Calculated properties

- Sc4CSeS2 (No. 65): hybrid DFT (HSE06) polycrystalline longitudinal elastic wave velocity v_l 7.316 km/s, transverse sound velocity v_t of the polycrystalline aggregate 4.440 km/s, Debye temperature from elastic constants 569.0 K
- CdHg2S2Se (Cmc21), (010) surface, 3.6 Å film: hybrid DFT (HSE06) calculated minimum direct energy gap 2.017 eV
- Mo3WSe6Te2 (No. 187), neutral W-on-Mo antisite (site 1 of 2), 36-atom cell, μ_i = μ_i(pure element): rVV10 ΔE_f 0.4 eV
- ordered GeS0.5Se0.5 (No. 14): r²SCAN+rVV10 electron effective mass m* 0.27 mₑ
- Sn2Ag2Au3(110) slab (No. 12), thickness t = 7.6 Å: DFT (PBEsol) (remark: doubtful: the cells may differ in a second way, such as a distortion that only some of them made, so their differences needn't come from the stated change) surface energy σ 0.6 J/m2
- CdSiN2(110) slab (No. 122), thickness t = 13.5 Å: DFT (r2SCAN) surface energy σ 2.0 J/m2
- IrMn5 (No. 189): DFT (PBEsol) formation energy from the elements -0.1 eV/atom
- titanium digermanide (TiGe2) (No. 180): HISS V/N 15 Å³/atom [measured: TiGe2 (Fddd): volume 15.97 Å³/atom (diffraction)]
- MgRb2I4 (No. 139): hybrid DFT (HSE06) density 3.758 g cm⁻³, nearest-neighbor distance averaged over all atoms 3.130 Å, length of lattice vector a 5.834 Å, lattice constant c 18.25 Å, average distance from Rb to its 9 nearest neighbors 3.968 Å
- TiHf4SSe9 (No. 8), two-dimensional crystal, number of layers: 2: optB88-vdW EA 5.4 eV
- RuLiRbF6(11-20) slab (No. 149), thickness t = 5.3 Å: hybrid DFT (HSE06) (remark: doubtful: the run may have ended in a false, metastable or unconverged electronic or spin state) VBM depth below vacuum 7.6 eV
- Sn2Zn3Pt2 (No. 194), As atom occupying a Sn lattice site, substituted fraction x = 1/12: DFT (PBEsol) ΔE_sub 0.5 eV
- ZrCu2Tl2S4(010) slab (No. 12), thickness t = 5.6 Å: DFT (LDA) VBM depth below vacuum 4.9 eV
- InCoRhSc(110) slab (No. 216), thickness t = 11.0 Å: MVS (remark: doubtful) density of states within about 0.2 eV of the Fermi energy 0.590 states/eV per atom
- ZnIn5As5Sb (Fmm2), far pair: DFT (PBEsol) (remark: doubtful: the reference from which the result counts may be unsound) E_int of the pair (< 0 for attraction) -0.085 eV
- Ba2IrO6 (Fm-3m), (110) surface, 5.7 Å film: hybrid DFT (HSE06) calculated band-gap energy 0.0 eV
- Cs4Zn3CdAs4 (I-42m): PET-OMAD-S (machine-learned potential) formation energy from the elements -0.4 eV/atom
- ordered Ba2Si0.5Ge0.5 (No. 166), neutral Ba vacancy (next to 1 Ge and 3 Si), 24-atom simulation cell: hybrid DFT (HSE06) (remark: doubtful) net μ_spin per cell 2 Bohr magnetons
- Zn5Cu4Ba2(001) slab (No. 12), thickness t = 18.7 Å: hybrid DFT (HSE06) (remark: doubtful: it includes the strain energy of another functional's geometry) surface energy σ 0.7 J/m2
- PdYGe2 (No. 12), Au atom occupying a Pd lattice site, substituted fraction x = 1/8: vdW-DF3-opt1 (remark: doubtful: it includes the strain energy of another functional's geometry) ΔE_sub 0.9 eV
- Be2HgZnSe4 (Cm), (010) surface, 3.9 Å film: HISS+SOC calculated band-gap energy 3.8 eV
- InBi (P-6m2): DFT (PBEsol) density of states within about 0.2 eV of the Fermi energy 0.513 states/eV per atom, ⟨v_F⟩ 10.82 10⁵ m/s
- ordered Sn0.125Si0.875C (No. 5), neutral Si vacancy (site 4 of 4), 48-atom simulation cell: r²SCAN+D3(BJ) calculated widest band gap in the vicinity of the Fermi level 0.495 eV, calculated E_gap (HOMO-LUMO) 0.086 eV
- Sn2Zr8C4SbAs (No. 44): WC (remark: doubtful: it includes the strain energy of another functional's geometry) formation energy from the elements -0.9 eV/atom